C8H9N3S (P21): calculated and measured properties

Volume. Calculations give 9.19 Å³/atom with r²SCAN+rVV10. Measurements give 9.56 Å³/atom (113 K, diffraction).